r2SCAN run on manganese distannide (I4/mcm) finished: bulk modulus = 56 GPa
r2SCAN+rVV10 run on Al2MgSiN4 (P21) finished: E_form = -1.5 eV/atom
r2SCAN+rVV10 run on W7Te12S14 (P3) finished: net magnetic moment μ = 0.0 μ_B/atom
r2SCAN+rVV10 run on ordered Cs2Te1.5S1.5 (P1) finished: atomic volume = 38 Å³ per atom
r2SCAN run on Ga2HgSiP4(102) surface (I-42m) finished: ionization energy = 5.6 eV
r2SCAN+rVV10 run on Si2S (P63/mmc), (11-23) surface (remark: perhaps lowered by a distortion) finished: specific surface energy = 0.5 J m-2
r2SCAN+rVV10 run on In6Cu3TlGeTe13(01-12) surface (R3) finished: specific surface energy = 0.4 J m-2
HSE06 run on silicon carbide (P-3m1) finished: atomic volume = 10 Å³ per atom [experiment: SiC (24-layer polytype, R3m): volume 10.37 Å³/atom (diffraction)]
r2SCAN+rVV10 run on ZnCu2Ge5P8 (C2) finished: net magnetic moment μ = 0.0 μ_B/atom
r2SCAN run on Al2Co4MnSc (P4/mmm) finished: net magnetic moment μ = 0.0 μ_B/atom
r2SCAN run on ordered OsGe0.5Si0.5 (P21) finished: atomic volume = 14 Å³ per atom
r2SCAN run on Ti5ZrC3 (C2/m) finished: atomic volume = 14 Å³ per atom
r2SCAN run on Ag6ZnBe2Si3Se12 (I-4) finished: E_form = -0.5 eV/atom
G₀W₀@r2SCAN run on CuSi2 (Fm-3m) finished: G0W0 electron lifetime at 2 eV = 11.5 fs, single-shot GW inelastic MFP of excited electrons at 2 eV = 15.1 nm, single-shot GW inelastic MFP of excited electrons at 5 eV = 3.7 nm, hot-hole lifetime at 2 eV (G0W0) = 13.7 fs, inelastic mean free path (IMFP) of 2 eV holes from G₀W₀ = 13.2 nm
r2SCAN+rVV10 run on thallium bismuth telluride(10-17) surface (R-3m) finished: specific surface energy = 0.4 J m-2
PBEsol run on Li4C4Bi (R-3m) finished: theoretical density = 3.53 g/cc, energy relative to the most stable decomposition products = 69 meV per atom, density of states at the Fermi level = 0.18 per eV per atom